Relaxed structures from a DFT study of Er on Zn's site in ZnS (F-43m)

They can include metastable forms and reference structures, such as a clean host or a free molecule. Learned potentials proposed many of the starting structures, and made any amorphous part.

A periodic cell (ErS27Zn26, charge -1), relaxed in HSE06 with forces of up to 0.14 eV/Å left:
54
Lattice="-8.0852 0 8.0852 0 8.0852 8.0852 -8.0852 8.0852 0" pbc="T T T"
Er -7.918 8.031 0.16
Zn -5.951 6.042 0.705
Zn -5.604 7.853 2.408
Zn -5.322 2.699 2.699
Zn -7.994 5.406 2.7
Zn -2.737 0.068 2.756
S -3.988 4.059 4.049
S -6.744 6.731 4.149
S -9.391 9.46 4.053
Zn -5.308 0.051 5.339
Zn -5.347 5.415 5.399
Zn -8.051 8.113 5.436
Zn -10.735 10.816 5.402
S -6.719 4.055 6.7
S -9.396 6.723 6.704
S -3.999 6.77 6.721
S -12.072 9.453 6.743
S -6.679 9.463 6.718
S -9.383 12.158 6.746
Zn -5.288 2.816 8.021
Zn -8.063 5.405 8.075
Zn -2.713 5.384 8.055
Zn -10.679 8.101 8.061
Zn -5.363 8.117 8.078
Zn -8.027 10.789 8.069
S -9.415 4.031 9.396
S -11.872 6.718 9.403
S -6.704 6.746 9.423
S -9.382 9.465 9.42
S -3.989 9.457 9.409
S -12.07 12.143 9.445
S -14.681 9.775 9.546
S -6.721 12.034 9.481
S -9.599 14.72 9.589
Zn -10.688 5.391 10.785
Zn -8.055 8.11 10.766
Zn -10.785 10.729 10.816
Zn -13.444 13.497 10.782
Zn -8.102 2.835 10.85
S -12.225 9.341 11.99
S -9.384 6.759 12.135
S -6.697 9.448 12.117
S -9.428 12.127 12.101
S -12.086 14.824 12.135
S -14.761 12.145 12.152
Zn -8.044 5.398 13.435
Zn -10.828 8.14 13.357
Zn -8.081 10.811 13.42
Zn -13.323 10.785 13.451
Zn -10.792 13.402 13.514
S -14.656 14.748 14.63
S -9.476 9.47 14.718
S -12.182 12.185 14.84
Zn -10.818 10.865 16.061

A periodic cell (ErS27Zn26, net moment 1 μB), relaxed in HSE06 with forces of up to 0.11 eV/Å left:
54
Lattice="-8.0852 0 8.0852 0 8.0852 8.0852 -8.0852 8.0852 0" pbc="T T T"
Zn -2.78 2.734 0.045
Zn -2.717 5.393 2.686
Zn -5.345 8.051 2.734
Zn -0.074 2.736 2.752
S -4.055 4.021 4.025
S -6.751 6.724 4.015
S -9.459 9.389 4.024
Zn -2.761 8.047 5.319
Zn -2.721 2.651 5.359
Zn -0.034 5.346 5.379
Zn -5.395 5.394 5.361
Zn -8.099 8.076 5.377
Zn -5.408 10.788 5.379
S -6.743 4.048 6.715
S -9.447 6.718 6.718
S -4.049 6.722 6.721
S -12.142 9.389 6.706
S -6.743 9.412 6.714
S -9.454 12.072 6.709
Zn -5.326 2.739 8.006
Zn -2.703 5.345 8.042
Er -8.09 0.374 8.077
Zn -8.097 5.397 8.068
Zn -10.788 8.076 8.066
Zn -5.408 8.076 8.069
Zn -8.098 10.755 8.067
Zn -5.407 13.43 8.089
S -9.45 4.048 9.422
S -12.147 6.723 9.415
S -6.746 6.718 9.419
S -9.45 9.412 9.422
S -4.055 9.389 9.431
S -12.118 12.14 9.414
S -6.74 12.074 9.426
S -9.451 14.73 9.414
S -14.614 9.669 9.634
Zn -10.769 16.117 10.737
Zn -5.399 5.382 10.766
Zn -8.097 8.075 10.757
Zn -5.391 10.737 10.775
Zn -10.785 10.787 10.757
Zn -8.079 13.432 10.755
S -9.443 6.721 12.119
S -12.137 9.45 12.113
S -6.734 9.389 12.111
S -14.836 12.139 12.131
S -9.443 12.139 12.092
S -12.139 14.809 12.111
Zn -8.036 10.819 13.384
Zn -10.796 13.466 13.455
Zn -13.512 16.116 13.481
S -9.657 9.661 14.593
S -12.157 12.138 14.808
S -14.833 14.731 14.804

A periodic cell (ErS27Zn26, charge +1), relaxed in DD-RSH-CAM with forces of up to 0.16 eV/Å left:
54
Lattice="-8.0852 0 8.0852 0 8.0852 8.0852 -8.0852 8.0852 0" pbc="T T T"
Zn -2.741 2.728 0.026
Zn -5.322 5.319 0.012
Zn -2.772 0.038 2.75
Zn -0.044 2.745 2.728
Zn -2.708 5.396 2.687
Zn -5.343 8.065 2.744
Zn -8.077 5.316 2.763
S -4.054 4.044 4.031
S -6.756 6.738 4.029
S -9.439 9.43 4.036
Zn -5.339 0.037 5.316
Zn -8.058 2.729 5.348
Zn -0.038 5.327 5.306
Zn -2.748 8.063 5.344
Zn -2.709 2.701 5.376
Zn -10.781 5.397 5.392
Zn -5.401 5.395 5.374
Zn -8.1 8.086 5.39
Zn -5.405 10.763 5.394
S -6.749 4.051 6.729
S -9.439 6.732 6.731
S -4.056 6.732 6.732
S -12.134 9.429 6.73
S -6.757 9.428 6.732
S -9.44 12.128 6.726
Zn -5.359 2.744 8.04
Zn -2.777 5.323 8.047
Zn -8.094 5.404 8.079
Zn -10.781 8.085 8.071
Zn -5.412 8.087 8.072
Zn -8.101 10.773 8.075
Er -8.072 16.079 8.094
S -9.444 4.048 9.421
S -12.138 6.739 9.42
S -6.743 6.738 9.422
S -9.441 9.422 9.42
S -4.064 9.427 9.425
S -12.147 12.107 9.446
S -6.754 12.132 9.416
S -14.727 9.538 9.529
S -9.596 14.673 9.576
Zn -5.413 5.393 10.762
Zn -8.095 8.082 10.759
Zn -10.777 10.768 10.761
Zn -5.404 10.791 10.77
S -9.444 6.74 12.119
S -12.124 9.445 12.125
S -6.748 9.425 12.109
S -14.808 12.103 12.115
S -9.463 12.099 12.142
S -12.139 14.79 12.118
S -9.519 9.513 14.737
S -14.682 14.673 14.663
S -12.117 12.1 14.794

A periodic cell (ErS27Zn26, net moment 1 μB), relaxed in DD-RSH-CAM:
54
Lattice="-8.0852 0 8.0852 0 8.0852 8.0852 -8.0852 8.0852 0" pbc="T T T"
Zn -2.761 2.784 0.046
Zn -5.33 5.346 0.028
Zn -5.399 2.71 2.69
Zn -2.763 0.053 2.763
Zn -8.06 5.346 2.758
S -4.051 4.045 4.038
S -6.741 6.746 4.036
S -9.433 9.439 4.047
Zn -5.325 0.051 5.326
Zn -8.043 2.785 5.327
Zn -2.701 2.7 5.388
Zn -5.413 5.392 5.38
Zn -0.061 5.388 5.365
Zn -8.092 8.086 5.394
Zn -2.586 7.936 5.503
S -6.731 4.044 6.744
S -9.438 6.731 6.734
S -12.126 9.437 6.739
S -6.748 9.439 6.729
S -9.437 12.1 6.732
S -4.13 6.723 6.756
Er -0.215 7.89 7.87
Zn -2.71 5.403 8.017
Zn -8.091 5.394 8.082
Zn -10.778 8.086 8.08
Zn -5.433 8.095 8.086
Zn -13.476 10.782 8.095
Zn -8.098 10.772 8.075
S -9.428 4.044 9.443
S -12.135 6.744 9.431
S -6.741 6.728 9.432
S -14.823 9.415 9.43
S -9.442 9.438 9.424
S -4.06 9.437 9.427
S -12.129 12.104 9.426
S -6.751 12.132 9.422
S -9.598 14.683 9.643
Zn -8.088 8.094 10.743
Zn -10.792 5.393 10.762
Zn -13.451 8.11 10.805
Zn -10.82 10.743 10.794
Zn -16.161 10.778 10.777
Zn -13.486 13.446 10.764
S -9.415 6.721 12.047
S -6.746 9.436 12.114
S -14.823 12.098 12.12
S -9.463 12.12 12.11
S -12.14 14.801 12.117
S -12.072 9.354 12.182
Zn -13.459 10.741 13.437
Zn -10.783 13.477 13.474
S -9.565 9.693 14.693
S -14.618 14.677 14.656
S -12.147 12.12 14.795

A periodic cell (ErS27Zn26, charge -1), relaxed in DD-RSH-CAM with forces of up to 0.11 eV/Å left:
54
Lattice="-8.0852 0 8.0852 0 8.0852 8.0852 -8.0852 8.0852 0" pbc="T T T"
Er -7.912 8.028 0.172
Zn -5.911 5.999 0.662
Zn -5.603 7.848 2.41
Zn -5.315 2.692 2.702
Zn -7.986 5.413 2.694
Zn -2.731 0.067 2.758
S -3.99 4.061 4.052
S -9.392 9.458 4.059
S -6.738 6.728 4.153
Zn -5.303 0.05 5.334
Zn -5.347 5.412 5.404
Zn -8.046 8.112 5.43
Zn -10.733 10.815 5.402
S -6.718 4.053 6.705
S -9.394 6.732 6.703
S -3.999 6.767 6.727
S -12.071 9.453 6.738
S -6.684 9.462 6.722
S -9.38 12.158 6.745
Zn -5.285 2.814 8.022
Zn -8.064 5.406 8.071
Zn -2.707 5.384 8.055
Zn -10.681 8.102 8.059
Zn -5.364 8.115 8.077
Zn -8.028 10.787 8.071
S -9.409 4.027 9.394
S -11.867 6.722 9.413
S -6.703 6.744 9.417
S -9.38 9.458 9.421
S -3.987 9.453 9.409
S -12.074 12.156 9.444
S -14.683 9.777 9.543
S -6.717 12.024 9.484
S -9.595 14.727 9.584
Zn -10.683 5.38 10.789
Zn -8.049 8.105 10.765
Zn -10.787 10.731 10.805
Zn -13.448 13.498 10.782
Zn -8.103 2.828 10.854
S -12.229 9.346 11.986
S -9.386 6.762 12.134
S -6.696 9.449 12.12
S -9.441 12.135 12.103
S -12.084 14.825 12.131
S -14.764 12.148 12.152
Zn -8.05 5.396 13.433
Zn -10.836 8.136 13.357
Zn -8.081 10.819 13.416
Zn -13.334 10.786 13.457
Zn -10.8 13.411 13.524
S -14.656 14.748 14.623
S -9.489 9.485 14.718
S -12.209 12.207 14.858
Zn -10.832 10.876 16.069

A periodic cell (ErS27Zn26, net moment 1 μB), relaxed in DD-RSH-CAM with forces of up to 0.16 eV/Å left:
54
Lattice="-8.0852 0 8.0852 0 8.0852 8.0852 -8.0852 8.0852 0" pbc="T T T"
Zn -2.716 5.393 2.685
Zn -5.346 8.049 2.733
Zn -0.074 2.74 2.76
S -4.055 4.023 4.025
S -6.753 6.723 4.014
S -9.46 9.385 4.02
Zn -2.76 8.045 5.32
Zn -2.726 2.643 5.354
Zn -5.397 5.392 5.362
Zn -8.099 8.075 5.377
Zn -5.407 10.786 5.378
Zn -8.123 13.43 5.385
S -6.744 4.046 6.715
S -9.446 6.719 6.718
S -4.048 6.721 6.722
S -12.146 9.385 6.706
S -6.743 9.412 6.714
S -9.459 12.062 6.705
Zn -5.319 2.742 8.006
Zn -2.697 5.344 8.039
Er -8.087 0.402 8.078
Zn -8.097 5.395 8.068
Zn -10.788 8.075 8.066
Zn -5.408 8.074 8.068
Zn -8.098 10.753 8.067
Zn -2.788 10.823 8.131
Zn -5.413 13.429 8.092
S -9.449 4.047 9.421
S -12.149 6.723 9.413
S -6.747 6.719 9.418
S -9.451 9.412 9.422
S -4.051 9.385 9.431
S -12.113 12.146 9.415
S -6.736 12.065 9.429
S -9.434 14.736 9.397
S -14.609 9.679 9.64
Zn -8.075 13.431 10.75
Zn -10.761 16.107 10.73
Zn -5.399 5.382 10.767
Zn -8.097 8.074 10.757
Zn -5.386 10.729 10.78
Zn -10.786 10.786 10.758
S -9.442 6.72 12.119
S -12.136 9.449 12.113
S -6.734 9.384 12.114
S -14.835 12.145 12.136
S -9.443 12.145 12.087
S -12.139 14.811 12.111
Zn -8.035 10.822 13.377
Zn -10.796 13.466 13.454
Zn -13.52 16.107 13.488
S -9.663 9.671 14.588
S -12.163 12.144 14.807
S -14.849 14.736 14.821
